Calculated properties

Q: What does HSE06 give for Co$_{2}$AgSi$_{2}$ (cobalt silver silicide) (space group P4/mbm)?
A: The calculated energy band gap is 0.00 eV.

Task: estimate the r2SCAN result for ordered Mg$_{0.25}$Zn$_{0.75}$Te (space group P$\bar{4}$3m).
Answer: calculated density 5.087 g/cm^3, ⟨d$_{NN}$⟩ 2.674 angstrom, lattice constant a 6.202 angstrom, average distance between Zn and its 4 nearest neighbours 2.662 angstrom and average distance between Mg and its 4 nearest neighbours 2.760 angstrom

Task: estimate the MACE-MPA-0 (machine-learned potential) result for the Hf-Zn-Cu-Al compound HfZnCuAl (space group F$\bar{4}$3m).
Answer: aggregate compressional wave velocity V$_{P}$ 4.201 km/s, S-wave velocity of the polycrystalline material 1.923 km/s and θ$_{D}$ from the mean sound velocity 260.6 K

Q: What does GFN1-xTB (tight binding) give for ordered Ga$_{0.25}$Al$_{0.75}$P (space group P3m1)?
A: The atomic volume is 21.7 Å³/atom.

Task: estimate the PBEsol result for Ca$_{3}$GeO (space group Imma) (+2.25% isotropic strain within the (001) plane).
Answer: atomic volume 21.1 Å³/atom
Measurements on unstrained Ca3GeO (Pm-3m) find a volume of 21.14 Å³/atom (diffraction).

Task: estimate the SevenNet-l3i5 (machine-learned potential) result for B$_{2}$NP (space group R3m) (remark: doubtful: it relaxed to a cell whose proportions differ from the given one's by over 8%; without LO-TO splitting).
Answer: highest phonon wavenumber at q = 0 (without LO–TO splitting) 1021 cm-1

Q: What does r2SCAN give for NiAs-type MgSe (space group P63/mmc) (+0.75% biaxial strain in the (0001) plane)?
A: The atomic volume is 20.7 Å³/atom.

Task: estimate the HSE06 result for Hf3TiGe2 (space group Fmm2).
Answer: DOS within ~0.4 eV of E$_{F}$ 0.348 states/eV per atom, max. Γ phonon freq. (computed cell) 272.5 cm-1 and enthalpy of mixing ΔH$_{mix}$ from the I4/mcm end members Hf$_{2}$Ge and Ti$_{2}$Ge 27.76 meV per atom

Task: estimate the r²SCAN+D3(BJ) result for CsCdBiBr$_{6}$ (cesium cadmium bismuth bromide) (space group P312).
Answer: lowest optical phonon frequency at Γ (imaginary shown as negative) 21.98 cm-1, average high-frequency dielectric constant 3.267, static refractive index n(0) averaged over directions 1.808 and extraordinary minus ordinary refractive index -0.181

Task: estimate the r2SCAN result for MgHfIrTl (space group F-43m).
Answer: orientationally averaged effective hole mass (harmonic average) 0.460 m₀

Task: estimate the r²SCAN+rVV10 result for Cd2Hg2Zn3Te7 (space group R3m).
Answer: calculated minimum direct band gap 0.602 eV

Task: estimate the MS2 result for Zr3Ir2RhAl3 (space group P-62m).
Answer: calculated energy band gap 0.00 eV

Q: What does DD-RSH-CAM give for Cd2GeSiN4 (space group I-4)?
A: The calculated energy band gap is 2.96 eV.

Q: What does r2SCAN give for CaSn$_{2}$Se$_{3}$ (calcium tin selenide) (space group P$\bar{3}$m1)?
A: The lowest optical phonon frequency at Γ (imaginary shown as negative) is 26.60 cm-1.

Task: estimate the HSEsol result for ordered In$_{0.5}$Al$_{0.5}$Sb (space group R3m).
Answer: calculated energy band gap 0.95 eV

Q: What does HSE06 give for the Mg-Zr compound MgZr$_{3}$ (space group I4/mmm) (-1.5% isotropic strain within the (001) plane)?
A: The mean carrier speed at the Fermi energy is 2.876 10⁵ m/s, the strain energy is 5.319 meV per atom and the average in-plane stress (tensile positive) is -2.507 GPa.

Q: What does DD-RSH-CAM give for ordered Mg$_{0.25}$Hg$_{0.25}$Zn$_{0.5}$S (space group R3m) (-1.2% isotropic strain within the (0001) plane)?
A: The calculated energy band gap is 2.46 eV.

Task: estimate the evGW@r²SCAN result for TiRhAs (titanium rhodium arsenide) (space group F$\bar{4}$3m) (uniaxial [111] strain of +1%).
Answer: calculated energy band gap 1.34 eV

Task: estimate the r2SCAN result for KScTe$_{2}$ (potassium scandium telluride) (space group R$\bar{3}$m).
Answer: average high-frequency dielectric constant 7.022 and static refractive index n(0) averaged over directions 2.650

Task: estimate the HSE06 result for Cs$_{2}$SnHgBr$_{6}$ (cesium tin mercury bromide) (space group R$\bar{3}$).
Answer: calculated minimum direct band gap 1.736 eV and orientationally averaged effective hole mass (harmonic average) 0.440 m₀

Task: estimate the r2SCAN result for CsRbSiH6 (space group F-43m).
Answer: atomic volume 16.1 Å³/atom

Q: What does PBEsol give for ordered YMo$_{0.5}$W$_{0.5}$O$_{4}$ (space group C2)?
A: The atomic volume is 11.9 Å³/atom.

Q: What does PBEsol give for Ce$_{3}$CrN (cerium chromium nitride) (space group Pm$\bar{3}$m) (remark: doubtful)?
A: The atomic volume is 21.6 Å³/atom.

Task: estimate the HSE06 result for Sc$_{2}$AlN$_{3}$ (scandium aluminum nitride) (space group I4/mmm) (uniaxial [001] strain of +2.25%) (remark: without LO-TO splitting).
Answer: highest phonon wavenumber at q = 0 (without LO–TO splitting) 715 cm-1

Q: What does HSE06 give for HgCuAgSiTe$_{4}$ (space group I$\bar{4}$)?
A: The calculated energy band gap is 0.71 eV.

Q: What does PET-OMat-S (machine-learned potential) give for ordered Rb$_{0.5}$Na$_{0.5}$ZnP (space group P4mm) (remark: without LO-TO splitting)?
A: The highest phonon wavenumber at q = 0 (without LO–TO splitting) is 287 cm-1.

Task: estimate the HISS result for the Mg-La-Y-Al compound MgLaYAl (space group F$\bar{4}$3m).
Answer: DOS within ~0.2 eV of E$_{F}$ 0.448 states/eV per atom, mean carrier speed at the Fermi energy 4.300 10⁵ m/s, Hill shear modulus 38.62 GPa, Hill Young's modulus E$_{H}$ 92.74 GPa, elastic constant C$_{11}$ 78.62 GPa and elastic constant C$_{12}$ 38.11 GPa

Task: estimate the SCAN result for MgBeZnSe$_{3}$ (magnesium beryllium zinc selenide) (space group P3m1).
Answer: calculated minimum direct band gap 2.719 eV

Task: estimate the PET-MAD-S 1.6 (machine-learned potential) result for Li$_{2}$SnF$_{6}$ (lithium tin fluoride) (space group P$\bar{3}$1m).
Answer: atomic volume 10.6 Å³/atom

Q: What does LDA give for Hf$_{2}$SnAs$_{3}$ (hafnium tin arsenide) (space group P$\bar{4}$m2) (keeping the Hf$_{2}$GeAs$_{3}$ lattice)?
A: The DOS within ~0.2 eV of E$_{F}$ is 0.262 states/eV per atom.

Task: estimate the r2SCAN result for ordered Ba$_{1.5}$Sr$_{0.5}$GeSe$_{4}$ (space group Pm).
Answer: enthalpy of formation -1.57 eV atom⁻¹

Q: What does HSE06 give for RbLiZrF6 (space group P312) (remark: doubtful)?
A: The orientationally averaged effective hole mass (harmonic average) is 6.378 m₀.